First-principles data

PBE+D3(BJ) gives MoPtS4 [P-3m1] (-2% uniaxial strain along [0001]) a mean density of states in a window of roughly ±0.4 eV centred on E_F of 0.360 states/eV per atom, an E(ε) − E(0) of 1.529 meV/atom and a uniaxial stress (+ tensile, − compressive) of -1.287 GPa.

PBEsol gives Ba2Bi2O2Se3 [C2/m] (uniaxial ε_[010] = +1.5%, ε_⊥ = 0) an avg. NN distance r_NN of 2.496 Å, a min. Ba–1NN distance of 2.607 Å and a longest Ba–neighbour distance in the first coordination sphere of 2.628 Å.

LDA gives ordered Ge0.25Si0.75O2 [P3] (+1.6% uniaxial deformation along [0001]) a harmonic mean of the directional hole effective masses of 1.804 mₑ.

r2SCAN+rVV10 predicts that BST50 (BaSrTi2O6) [Amm2] (at the lattice parameters of BaSrHf2O6) has a harmonic mean of the directional hole effective masses of 1.405 mₑ.

PET-OMat-S+D3(BJ) (machine-learned potential) gives vacancy-ordered double perovskite potassium hexachlorohafnate a bulk modulus B_0 of 16 GPa.

AM05 predicts that TiTaRu2 [P4/mmm] (remark: doubtful: it includes the strain energy of another functional's geometry) has a formation energy per atom of -0.54 eV/atom.

LDA gives W2Mo2Se7Te [Pm] an effective mass of electrons of 0.71 mₑ.

r2SCAN+D3(BJ) predicts that AgNO2 [Imm2] (+1.2% uniaxial strain along [100]) (remark: doubtful) has a min. O–1NN distance of 1.251 Å and a longest O–neighbour distance in the first coordination sphere of 1.251 Å.

PBE gives SiGe [P3m1] (-1.5% uniaxial strain along [1-100]) a unit cell dimension a of 3.922 Å, a cell parameter along the c axis of 13.01 Å, a ρ_calc of 3.826 g/cc, an avg. NN distance r_NN of 2.396 Å, a min. Si–1NN distance of 2.357 Å and a longest Si–neighbour distance in the first coordination sphere of 2.443 Å.

MEAM (force field) predicts that Fe4Co3Ni [Cmmm] (remark: without LO-TO splitting) has a maximum zone-center phonon frequency (no LO-TO splitting) of 304 1/cm.

HSE06@PBE predicts that Zn2GeSiN4 [Pc] (biaxially strained by -1.5% in the (010) plane) has a theoretical smallest valence-to-conduction band gap at the same k-point of 4.428 eV.

Experiment gives unstrained Mn3SnN (perovskite, Pm-3m) a saturation moment per atom of 0.396 μB (ferromagnetic, per Mn atom). LDA gives Mn3SnN [R-3m] (biaxially strained by +2.4% in the (0001) plane) a magnetic moment per atom of 0.00 μ_B/atom.

PET-OMat-S (machine-learned potential) gives ScNbGe2Te2 [P4mm] a modulus of rigidity (Hill average) of 51.31 GPa, an isotropic Young's modulus in the Voigt–Reuss–Hill (VRH) scheme of 126.4 GPa, a C11 of 135.2 GPa, a C12 of 59.95 GPa, a C13 of 54.28 GPa and a C33 of 105.7 GPa.

r²SCAN predicts that InGe2TaTe8 [Cm] has a mean density of states in a window of roughly ±0.4 eV centred on E_F of 0.266 states/eV per atom.

LDA predicts that RbSbF6 [R-3] (remark: doubtful) has a harmonic mean of the directional hole effective masses of 4.765 mₑ.

As measured, Ba2PbO4 (I4/mmm) has a band gap of 1.45 eV (powder, diffuse reflectance). LDA predicts that Ruddlesden-Popper Ba2PbO4 [I4/mmm] has a theoretical band gap E_g of 1.46 eV.